Calculations on IrSeF [P3m1] with HSE06+D3 yield a calculated smallest direct gap of 3.039 eV, a shear modulus (Hill average) of 28.64 GPa, a Young's modulus (Hill average) of 71.57 GPa, an elastic constant C11 of 180.9 GPa, an elastic constant C12 of 56.36 GPa and an elastic constant C13 of 19.73 GPa.
Calculations on In3Ga4P6As [Cm] ((100) plane strained biaxially by -0.75%) with r2SCAN yield a calculated smallest direct gap of 1.413 eV.
Calculations on Li9BiSb2 [Immm] (+0.75% biaxial strain in the (001) plane) with HSE06 yield a calculated smallest direct gap of 1.152 eV, a hole mass (harmonic mean over directions) of 0.260 m_e, an energy relative to the unstrained cell of 0.556 meV/atom and a mean in-plane stress, positive in tension of 0.659 GPa.
Calculations on Cd3Mg2Te5 [R3m] ((0001) plane strained biaxially by +1.6%) with r2SCAN yield a calculated smallest direct gap of 1.550 eV. When Cd0.6Mg0.4Te (alloy, F-43m) is measured, the band gap is 2.35 eV (film, 5 K).
With PBE0, we obtain for BaPdS2 [Cmcm] ((001) plane strained biaxially by -1%) a calculated smallest direct gap of 2.240 eV.
Calculations on AgInGeSe4 [I-4] with r2SCAN50 yield a calculated smallest direct gap of 4.257 eV.
Calculations on Mg2CdZn2Se5 [I-4m2] with B3PW91 yield a calculated smallest direct gap of 2.930 eV.
With HSE06+D3, we obtain for Kr (krypton) [Im-3m] a calculated smallest direct gap of 8.642 eV, a median energy of the optical transitions of 14.10 eV and an energy relative to the hcp structure of 4.10 meV/atom. Measurements on Kr (solid, Fm-3m) find a band gap of 11.6 eV (single crystal).
With PBEsol, we obtain for Mg3Hg2STe4 [R3m] (+1% axial strain in the [1-100] direction) a calculated smallest direct gap of 0.317 eV.
Calculations on Mg2HgZnS4 [Cm] with TASK yield a calculated smallest direct gap of 2.529 eV.
With HSE06+D3(BJ), we obtain for SeO2 [P42/mbc] (at 3 GPa) a calculated smallest direct gap of 5.196 eV and a median energy of the optical transitions of 8.579 eV.
Calculations on WMoO6 [R3m] (-1% biaxial strain in the (0001) plane) with LDA yield a calculated smallest direct gap of 2.049 eV.
With HSE06+D3, we obtain for C4H20Cl6Ir2O6 [P-1] (+3% axial strain in the [100] direction) a calculated smallest direct gap of 3.796 eV, an energy relative to the unstrained cell of 0.486 meV/atom and a uniaxial stress, positive in tension of 0.549 GPa.
Calculations on PbZn5Se2Te4 [P3m1] with PBEsol0 yield a calculated smallest direct gap of 1.895 eV.
Calculations on ScSbSe3 [P21/m] ((001) plane strained biaxially by -0.8%) with HSE06+D3 yield a calculated smallest direct gap of 1.495 eV, a hole mass (harmonic mean over directions) of 0.653 m_e, an energy relative to the unstrained cell of 1.067 meV/atom and a mean in-plane stress, positive in tension of -0.772 GPa.
With HSE06, we obtain for LaYO3 (lanthanum yttriate) [R-3] ((11-20) plane strained biaxially by -1.5%) a calculated smallest direct gap of 5.920 eV, an energy relative to the unstrained cell of 4.128 meV/atom and a mean in-plane stress, positive in tension of -2.818 GPa.